Within DFT (LDA), lonsdaleite Ge (remark: without LO-TO splitting) is found to have a maximum zone-center phonon frequency (no LO-TO splitting) of 294 cm^-1. As measured, it has a highest zone-centre phonon of 299 cm⁻¹ (4-layer polytype, powder, Raman).